DFT results

In experiments on AuCu3 (Pm-3m), the formation enthalpy is -29 kJ/mol, or -0.074 eV/atom (320 K). With revPBE, we obtain for L12 AuCu3 (Pm-3m) a ΔEf of -0.03 eV/atom. With r2SCAN, we obtain for K2Na2OICl (I4mm) a V/N of 28.5 Å³/atom. With PBE+D4, we obtain for a thin film exposing the (110) face of InAs (about 9 Å thick) a calculated direct band gap of 0.869 eV. Calculations on Zr6CN5 (P2/m) with r2SCAN yield an electronic density of states near the Fermi level (within about 0.4 eV) of 0.298 states/eV per atom. Calculations on the point defect V_Ga[0] (site 4 of 5) in Al3Ga5As8 (#156) (48-atom cell) with RPBE (remark: doubtful) yield a net magnetic moment of the simulation cell (spin only) of 1.012 Bohr magnetons. With PET-OMAD-S (machine-learned potential), we obtain for SnPbCs2Br6 (#123) a V/N of 39.3 Å³/atom. Calculations on P substituting for S in zinc-blende CdS (F-43m) (1 in 16) with PBE (remark: doubtful) yield an energy of substitution of 2.31 eV. Calculations on MoSSe (#164) with LDA (remark: doubtful: it includes the strain energy of another functional's geometry) yield a ΔEf of -0.91 eV/atom. With LDA, we obtain for a 2D form of SnZrS4 (#10) (1 layer) a conduction band minimum below the vacuum level of 6.52 eV. With PBEsol, we obtain for B2 AgMg(110) surface (9.3 Å film) an average nearest-neighbor distance of 2.818 Å, an extent of the slab's atomic coordinates along the surface normal of 7.170 Å and a minimum interatomic distance of 2.785 Å. Calculations on the point defect V_Si[0] (site 3 of 7) in GeSi7 (#156) (32-atom cell, Si-rich) with PET-OMAD-S (machine-learned potential) yield an E_f of 2.86 eV. When BeTe (F-43m) is measured, the band gap is 2.8 eV (indirect). Calculations on BeTe (F-43m) with PBEsol+D3 yield a calculated energy gap of 2.96 eV. Calculations on MoTiN2 (#187) with PET-OMAD-S (machine-learned potential) yield a ΔEf of -1.18 eV/atom. In experiments on the (110) surface of W (Im-3m), the work function is 5.25 eV (bcc, single crystal, (110) face, field emission retarding potential). Calculations on α-W(110) surface (13.4 Å film) with PBEsol yield a vacuum work function of 4.94 eV. With PBE, we obtain for TiNb2C3(010) surface (#71) (6.7 Å film) a vacuum work function of 3.55 eV. With r2SCAN, we obtain for the point defect W_Nb in NbHf5C6 (#164) (1 in 4) an energy of substitution of 1.57 eV.